r²SCAN+rVV10 predicts that zinc telluride (Cmcm) has a volume of 24.3 Å³/atom. Experiment gives ZnTe (F-43m) a volume of 28.08 Å³/atom (diffraction). DFT (r2SCAN) gives InLaPd2 (P63/mmc) a volume of 22.1 Å³/atom. Measurements on it find a volume of 21.84 Å³/atom (293 K, diffraction). hybrid DFT (HSE06) predicts that Bi2GeSe4 (R-3m) has a calculated least direct gap of 0.86 eV. DFT (r2SCAN) predicts that AlMo2Ti (Fm-3m) (remark: the magnetic order is undecided) has a largest atomic moment of 0.26 μB, a magnetisation of 0.18 T, a size of the spin polarisation at Fermi level of 12 % and a lead of parallel spins over the best other order of 1 meV per magnetic atom. DFT (r2SCAN) gives FeGeV (F-43m) a largest atomic moment of 2.08 μB, a magnetisation of 0.24 T and a size of the spin polarisation at Fermi level of 51 %. DFT (r2SCAN) gives Cu2LaSn2 (P4/nmm) a net magnetic moment of 0.00 μB/atom. the Bethe-Salpeter equation (on r²SCAN's bands) predicts that potassium metaborate (R-3c) (gap: G0W0) has a binding energy of the lowest singlet exciton by the Bethe-Salpeter equation of 1.204 eV, a height of the first bright exciton above the lowest singlet of 566 meV, a separation of the lowest singlet from the first that isn't dark of 552 meV, a total oscillator strength of the first bright exciton of 0.54 per nm³, a best-polarised oscillator strength of the first bright exciton of 0.8 per nm³ and a height of the lowest singlet exciton above the lowest triplet of 71.7 meV. DFT (r2SCAN) gives NbPtSn (F-43m) a density of 10.93 g/cm³, an energy above competing phases of 160 meV/atom, a cohesive energy of 5.55 eV/atom and a states at Fermi level of 0.91 per eV per atom. DFT (r2SCAN) predicts that SrCu3Zn2 (P6/mmm) has a volume of 16.6 Å³/atom. r²SCAN+rVV10 gives BLa3MoO9 (P63) a formation energy of -3.30 eV/atom. r²SCAN+rVV10, for the best-conducting or the mean polarisation gives CsCu4Se3 (P4/mmm) an energy of the lowest plasmon for the best-conducting or the mean polarisation of 1.03 eV. a learned potential, Reuss's bound at 300 K, on a structure that the potential relaxed and DFT didn't predicts that Cu3InMg4Pd2 (P4/mmm) has a Reuss bulk modulus at 300 K by a learned potential of 80.2 GPa. a learned potential, in random cells that it relaxed and DFT didn't predicts that Ni3CdInS2 (R-3m) (pair: Cd In) has an ordering energy by a learned potential of 0.0 meV per atom. PBEsol, at 300 K with vibrations predicts that Al2Ga3Sb4Si (C2) has a volume at 300 K with vibrations by PBEsol of 27.48 Å³ per atom. DFT (PBEsol) predicts that H3InK (Pm-3m) has a formation energy of -0.02 eV/atom. hybrid DFT (HSE06) gives B3Ba2BrS6 (R32) a formation energy of -1.25 eV/atom.